Calculations on tetragonal GaNiY2 [P4/mmm, tetragonal] with r2SCAN yield a volume per atom of 21.0 Å^3/atom. Calculations on InAsS3 [Immm] with r2SCAN yield a volume per atom of 26.1 Å^3/atom. Calculations on rhombohedral WNb3C4 [R-3m, rhombohedral] with PBEsol yield a volume per atom of 10.8 Å^3/atom. Calculations on ilmenite-type CdGeO3 with PBEsol yield a volume per atom of 11.4 Å^3/atom. As measured, CdGeO3 (C2/c) has a volume of 13.41 Å³/atom (diffraction). With r2SCAN, we obtain for monoclinic In4PdNi3Sr4 [Pm, monoclinic] a volume per atom of 23.7 Å^3/atom. With r2SCAN, we obtain for monoclinic Ag8Si [C2/m, monoclinic] a volume per atom of 17.0 Å^3/atom. With r²SCAN+rVV10, we obtain for Ti3MnO8 [Cm] a volume per atom of 11.5 Å^3/atom. Calculations on monoclinic InAlPt3Pd3 [C2/m, monoclinic] with r²SCAN+D3(BJ) yield a volume per atom of 15.1 Å^3/atom. With HSE06+D3, we obtain for monoclinic RhClI2 [C2/m, monoclinic] a volume per atom of 30.4 Å^3/atom. Calculations on monoclinic TaCaBa2O6 [C2/m, monoclinic] with r2SCAN yield a volume per atom of 15.4 Å^3/atom. Calculations on Bi3S4 [C2/m] with r²SCAN+D3(BJ) yield a volume per atom of 26.0 Å^3/atom. Calculations on NbS2 [P42/mnm] with HSE06 yield a volume per atom of 20.1 Å^3/atom.